First-principles data

[HISS] (110) CuHfTi surface (P4/nmm, #129), d_slab = 8.6 Å: calculated VBM–CBM gap = 0.00 eV
[HSEsol] VSn2S2Se4 (Cm): calculated VBM–CBM gap = 0.00 eV
[HSE06] strontium metavanadate (SrV₂O₆) (C2/c, #15), (001) facet, d_slab = 11.2 Å: calculated VBM–CBM gap = 4.29 eV
[optB86b-vdW] Br₄CsF₄Rb₃ (Amm2, #38): calculated VBM–CBM gap = 2.38 eV
[evGW0@PBEsol] Ba₃SeTe₂ (P3̄m1, #164): calculated VBM–CBM gap = 2.63 eV
[r²SCAN] ZrCu2Si2 (Fmmm): calculated VBM–CBM gap = 0.00 eV
[HSE06] (010) AlPt₄Sc₂Si surface (Amm2, #38), d_slab = 5.3 Å: calculated VBM–CBM gap = 0.00 eV
[HSE06] (100) CuFrO surface (Cmcm, #63), d_slab = 9.1 Å: calculated VBM–CBM gap = 1.53 eV
[HSE06] (101̄0) AlCuZr surface (P6̄2m, #189), d_slab = 11.3 Å: calculated VBM–CBM gap = 0.00 eV
[sX-LDA] Ga₂NP, (110) thin film, approximately 9 Å thick, indexed in the ordered unit cell, with Sb on the outermost P sites: calculated VBM–CBM gap = 1.82 eV
[r²SCAN] IrLa₂Pd (Fm3̄m, #225): calculated VBM–CBM gap = 0.00 eV
[HSE06] AsMnNb (P6̄2m, #189) (remark: not the ground state): calculated VBM–CBM gap = 0.00 eV
[HSE06] AgCa₆Pd₅, (010) thin film, ~15 Å thick ({110} of the parent cubic lattice): calculated VBM–CBM gap = 0.00 eV
[HSE06] Ag₂AlBa, (112̄0) thin film, approximately 11 Å thick, indexed in the ordered unit cell, with Li on the outermost Ag sites: calculated VBM–CBM gap = 0.00 eV
[HSE06] AlB2AsPSb (Cm): calculated VBM–CBM gap = 0.99 eV
[r2SCAN+SOC] Cs2BiF6 (P-3m1), (10-10) surface, 5.6 Å film: calculated VBM–CBM gap = 0.00 eV
[PBEsol] In₂S₂Se (C2/c, #15): calculated VBM–CBM gap = 0.00 eV
[HSE12] (001) HfMgSb surface (P4/nmm, #129), d_slab = 14.7 Å: calculated VBM–CBM gap = 0.00 eV
[GW (G0W0@r2SCAN)] Ga2TeSe (P63mc), sheet, 1 layer: calculated VBM–CBM gap = 2.83 eV; vs experiment: GaTe0.5Se0.5 (alloy, monoclinic, C2/m): band gap 1.8 eV (nanostructure, photoluminescence)
[HSE06] K2AuIBr4 (C2/m): calculated VBM–CBM gap = 1.08 eV
[PBEsol+D3(BJ)] InGa4PAs4 (Imm2), (100) surface, 8.1 Å film: calculated VBM–CBM gap = 0.94 eV
[HSE06] CoCuSn4 (P4/mmm), (101) surface, 10.8 Å film: calculated VBM–CBM gap = 0.00 eV
[vdW-DF3-opt1] (100) AuSrZn₃ surface (I4mm, #107), d_slab = 6.4 Å: calculated VBM–CBM gap = 0.00 eV
[HSE03] SrAg2In5, (010) film, about 12 Å thick (on the ordered crystal's own axes), with Tl for the outermost In: calculated VBM–CBM gap = 0.00 eV
[WC] ZrF4 (P21/c), (001) surface, 3.8 Å film: calculated VBM–CBM gap = 4.88 eV
[HISS] Nb4SnC2S (P-6m2): calculated VBM–CBM gap = 0.00 eV
[HSE06@PBE] (100) BClN₂Zr surface (I4̄m2, #119), d_slab = 7.8 Å: calculated VBM–CBM gap = 3.90 eV
[r2SCAN+rVV10] (101̄1) CoFe₂Ni₂ surface (R3̄m, #166), d_slab = 4.3 Å: calculated VBM–CBM gap = 0.00 eV
[HISS] YTlSSe (P63mc): calculated VBM–CBM gap = 2.07 eV
[LDA (VWN)] (100) AgBr₂I surface (C2/m, #12), d_slab = 11.0 Å: calculated VBM–CBM gap = 0.36 eV
[r2SCAN+D3(BJ)] InPd₄Sc₂Y (R3̄m, #166): calculated VBM–CBM gap = 0.00 eV
[HISS] (112̄0) Co₂Ga₄IrNi surface (R3̄m, #166), d_slab = 8.2 Å: calculated VBM–CBM gap = 0.00 eV